Computed values

We ran LAK on Cr3B4 (Immm) and found that its lattice parameter along the a axis is 2.933 angstrom, its b is 3.131 angstrom and its lattice parameter c is 12.978 angstrom. In experiments on it, a = 2.952, b = 2.986, c = 13.02 Å (diffraction, on the paper's own axes).
When calcium gallate (CaGa2O4) (Pna2_1, no. 33) is calculated with r²SCAN (remark: of the electrons alone, at long wavelengths), the refractive index n is 1.81 and the optical birefringence is 0.0431. In experiments on CaGa2O4 (phase not stated), the refractive index is 1.751 (at 589 nm, least principal value).
We ran r²SCAN on CsNbB2O6 (Pmn21) and found that its binding energy per atom relative to free atoms is 6.34 eV/atom.
We ran HSE on gadolinium hexaboride (GdB6) (Pm-3m, no. 221) and found that its formation enthalpy is -0.5 eV/atom.
We ran B3LYP on lithium triniobate (LiNb3O8) (P2_1/c, no. 14) and found that its static dielectric constant ε_0 is 37. Experimentally, it has a static permittivity of 34 (ceramic, at microwave frequency).
We ran MS2 on Ag2KSbS4 (I-42m, no. 121) and found that its calculated band gap E_g is 0.6 eV.
We ran rVV10 on BiPdGd (F-43m, no. 216) and found that its elastic stiffness c33 is 116 GPa, its elastic stiffness c44 is 32.8 GPa and its elastic stiffness c66 is 32.8 GPa.
We ran vdW-DF-cx on Au2V (Cmcm, no. 63) (remark: in its own antiferromagnetic order) and found that its net magnetization is 0.0 μB/atom.